Computed values

formula, symmetry, case, functional, remark, result, measured
HfRu2Si2, #139, using the HfNi2Si2 cell parameters, r2SCAN meta-GGA, -, avg. NN distance r_NN 2.363 Å; mean distance between the ruthenium site and the 4 closest atoms 2.272 Å, -
LaTi2PdAu, #107, -, GGA-PBEsol, -, bulk modulus B_0 108 GPa, -
Ca2MnO3, #164, -, rigid-ion Morse (force field), -, lowest zone-centre optic mode frequency (negative when imaginary) 133.7 1/cm, -
ZnZr, P-3m1, on the lattice of MgZr, LAK, -, theoretical energy gap 0.00 eV, -
RbNaS, #129, -0.5% uniaxial strain parallel to [001], GGA-PBEsol, -, volume per atom 27.1 Å³ per atom, unstrained RbNaS (P4/nmm): volume 27.78 Å³/atom (diffraction)
Ca2ScBiO6, #148, -, r2SCAN meta-GGA, -, theoretical energy gap 2.88 eV, -
Mg4Pd3AuAl2, C2, -, GGA-PBEsol, -, theoretical energy gap 0.00 eV, -
MgTiGa6, #123, -, N12, -, volume per atom 16.0 Å³ per atom, -
L10 FePt, P4/mmm, at 6 GPa, MACE-MPA-0 (machine-learned potential), -, lowest zone-centre optic mode frequency (negative when imaginary) 164.9 1/cm, -
cubic Ba2CaWO6, -, -, r2SCAN meta-GGA, -, lowest zone-centre optic mode frequency (negative when imaginary) -75.96 1/cm; mean clamped-ion dielectric constant 4.174; static refractive index n(0) averaged over directions 2.043; birefringence Δn (n_e − n_o) 0.000, -
AuGeAs2, #12, under an applied pressure of 10 GPa, PET-OMAD-S (machine-learned potential), -, volume per atom 17.5 Å³ per atom, -
GaScIn2N4, #8, +2% equibiaxial strain in (100), r2SCAN meta-GGA, -, volume per atom 11.9 Å³ per atom, -
K2Na2SSe, P4mm, -, AK13, -, theoretical energy gap 6.00 eV, -
Ni6TaSb, #65, -, vdW-DF2, -, ΔH_f -0.11 eV atom⁻¹, -
FeZn2, #63, -, SevenNet-0 (machine-learned potential), doubtful: it relaxed to a cell whose proportions differ from the given one's by over 8%, ΔH_f -0.04 eV atom⁻¹, -
Co2Sn2Ge, #164, -, rMS-RPBEl, -, theoretical energy gap 0.00 eV, -
RbMg4P2As, #123, +2.4% uniaxial strain parallel to [100], DFT-LDA, without LO-TO splitting, top zone-centre optical mode 359 1/cm, -
Li4IClBr2, I-4, -, HSE06+BSE, -, binding energy of the first direct exciton 0.653 eV; lowest bright exciton energy 5.017 eV; index of refraction n at a wavelength of 589 nm accounting for electron-hole attraction 1.862, -
In6S2Se2Te5, #12, using the Sb6S2Se2Te5 cell parameters, DFT-LDA, -, electronic density of states near the Fermi level (within about 0.4 eV) 0.322 states/eV per atom, -
TiAs2S6, #146, -, PET-OMAD-S+D3(BJ) (machine-learned potential), -, volume per atom 21.0 Å³ per atom, -
ZrTiTa4Mo6, #12, -, PET-OMat-S (machine-learned potential), -, bulk modulus B_0 196 GPa, -
RuPtAl2, #123, -, HSE06 hybrid DFT, without LO-TO splitting, top zone-centre optical mode 338 1/cm, -
InB5Sb6, #156, -, r2SCAN meta-GGA, -, density ρ 5.917 g/cm3; avg. NN distance r_NN 2.318 Å; a 3.640 Å; cell parameter along the c axis 22.00 Å; mean distance between the boron site and the 4 closest atoms 2.256 Å, -
SrSn2Te3, #164, -, GGA-PBEsol, -, C13 33.55 GPa; C33 64.53 GPa; C44 40.73 GPa; Poisson's ratio (Hill) 0.254; v_L (polycrystal) 3.580 km/s; transverse acoustic velocity v_T in polycrystalline form 2.056 km/s, -